- Pca21-phase Hf0.5Zr0.5O2 doped with 12.5% Al and 6.25% Ge (cation-site basis) and containing 3.12% compensating O vacancies (O-site basis), no applied stress, one SQS realization with cell contents Hf13Zr13Al4Ge2O62: r2SCAN+rVV10 (remark: not checked against measurements; the polar phase is strongly distorted) lattice constant a 5.274 Å, lattice parameter b 4.965 Å, c 5.055 Å
- h-BN-like GaN with 8.33% Gd substitution on the cation sublattice, layers constrained to be planar, on a wurtzite-phase (0001) template at +2% epitaxial strain, single quasirandom Ga44Gd4N48 supercell: r2SCAN+rVV10 (remark: not checked against measurements) lattice constant a 3.300 Å, c 4.906 Å
- polar orthorhombic (Pca21) ZrO2 with Gd on 12.5% of the cation sites and compensating vacancies on 3.12% of the O sites, (111) film at +2% biaxial strain, one quasi-random Zr28Gd4O62 cell: r2SCAN+rVV10 (remark: not checked against measurements; the polar phase is strongly distorted; a more distorted form of the stress-free polar phase is lower) lattice constant a 5.328 Å, lattice parameter b 5.157 Å, c 5.196 Å
- wurtzite GaN co-doped with Zn (16.7% of cation sites) and Ge (16.7% of cation sites), no applied stress, one SQS realization with cell contents Ga32Zn8Ge8N48: HSE (remark: not checked against measurements) lattice constant a 3.190 Å, c 5.187 Å
- K2Cu5Te5 (Cmcm), axes a < b < c: r²SCAN (remark: without dispersion, so weakly bound layers or chains may lie too far apart) a 4.103 Å, b 16.072 Å, lattice constant c 18.867 Å
- CsCl-type AlRu: GGA-PBEsol a 2.9761 Å; vs measured: a = 2.992 Å (quoted from Fleischer et al.)
- wurtzite ZnO with Na on 4.17% of the cation sites and Ga on 4.17% of the cation sites, stress-free, one quasi-random Zn44Na2Ga2O48 cell: HSE (remark: not checked against measurements) lattice constant a 3.259 Å, c 5.231 Å
- rock-salt GaN doped with 29.2 at.% Sc (cation basis), no applied stress, one SQS realization with cell contents Ga34Sc14N48: GGA-PBEsol lattice constant a 4.303 Å
- h-BN-like GaN with 16.7% Gd substitution on the cation sublattice, layers constrained to be planar, on a wurtzite-phase (0001) template at +1% epitaxial strain, single quasirandom Ga40Gd8N48 supercell: DFT-LDA (remark: not checked against measurements) lattice constant a 3.295 Å, c 5.002 Å
- perovskite modification of BaTiO3, (111) film clamped to the lattice of SrRuO3, space group R3m, pseudocubic axes a ≤ b ≤ c: r2SCAN+rVV10 (remark: not checked against measurements) a 3.957 Å, b 3.957 Å, lattice constant c 3.957 Å, volume per formula unit 61.89 Å³, average bond angle at anions shared by neighboring octahedra 173.7 degrees, maximum deviation of the cell angles from 90° 1.4 degrees
- polar Pca2₁ orthorhombic HfO2, (111) layer biaxially strained by 0%: r2SCAN+rVV10 (remark: not checked against measurements) lattice constant a 5.231 Å, lattice parameter b 5.018 Å, c 5.043 Å
- Pca2₁ HfO2 with 3.12% Ca on cation sites, compensated by vacancies on 1.56% of O sites, (001) growth plane, +1% biaxial strain, disorder represented by a single quasi-random Hf31CaO63 supercell: r²SCAN (remark: not checked against measurements) lattice constant a 5.303 Å, lattice parameter b 5.084 Å, c 5.049 Å
- wurtzite Al0.75Sc0.25N co-doped with Mg (8.33% of cation sites) and Si (8.33% of cation sites), no applied stress, one SQS realization with cell contents Al28Sc12Si4Mg4N48: GGA-PBEsol (remark: not checked against measurements) lattice constant a 3.236 Å, c 4.979 Å
- Mg,O-codoped wurtzite AlN with 2.08% of the cation sites occupied by Mg and 2.08% of the anion sites by O, no applied stress, one SQS realization with cell contents Al47MgN47O: r²SCAN (remark: not checked against measurements) lattice constant a 3.111 Å, c 4.981 Å
- zinc blende AlN with Zn on 4.17% of the cation sites and Si on 4.17% of the cation sites, stress-free, one quasi-random Al44Zn2Si2N48 cell: r²SCAN (remark: not checked against measurements) lattice constant a 4.370 Å
- layered hexagonal (held flat) AlN with In on 33.3% of the cation sites, clamped to the wurtzite phase's (0001) plane at 0% biaxial strain, one quasi-random Al32In16N48 cell: r²SCAN (remark: not checked against measurements) lattice constant a 3.247 Å, c 4.980 Å
- Ruddlesden-Popper-type Ca4Zr3O10, P21/c, zero stress, ideal RP cell axes, a ≤ b: r2SCAN+rVV10 (remark: the Ruddlesden-Popper cell can't hold tilts that may lower it) a 4.024 Å, b 4.024 Å, lattice constant c 27.876 Å, volume per formula unit 225.54 Å³
- MgLaSi2 (No. 141): r²SCAN a 4.332 Å, lattice constant c 36.938 Å
- wurtzite GaN co-doped with Zn (4.17% of cation sites) and Zr (4.17% of cation sites), no applied stress, one SQS realization with cell contents Ga44Zn2Zr2N48: DFT-LDA (remark: not checked against measurements) lattice constant a 3.173 Å, c 5.154 Å
- rutile TiO2 supercell (8 formula units) containing 1 oxygen vacancy and 2 Al substituting for Ti, most stable configuration found, (001)-oriented film coherently strained on RuO2, Cm symmetry, ideal rutile axes with a ≤ b: DFT-LDA (remark: not checked against measurements) a 4.431 Å, b 4.431 Å, lattice constant c 2.962 Å, volume per formula unit 29.06 Å³, maximum deviation of the cell angles from 90° 1.7 degrees
- wurtzite AlN co-doped with B (4.17% of cation sites) and Gd (4.17% of cation sites), no applied stress, one SQS realization with cell contents Al44B2Gd2N48: HSE (remark: not checked against measurements) lattice constant a 3.113 Å, c 4.976 Å
- layered hexagonal (held flat) GaN with Y on 16.7% of the cation sites, clamped to the wurtzite phase's (0001) plane at -1% biaxial strain, one quasi-random Ga40Y8N48 cell: r2SCAN+rVV10 (remark: not checked against measurements) lattice constant a 3.252 Å, c 5.303 Å
- wurtzite-structure AlN with an overall cation-site Y fraction of 16.7% and the dopants placed only in every other basal plane, variable-cell relaxation to zero stress, Al40Y8N48 supercell: r2SCAN+rVV10 (remark: not checked against measurements) lattice constant a 3.223 Å, c 5.100 Å
- Al2Ru2LaB (No. 123): r²SCAN a 4.213 Å, lattice constant c 5.679 Å; vs measured: a = 4.21, c = 5.661 Å (295 K, diffraction)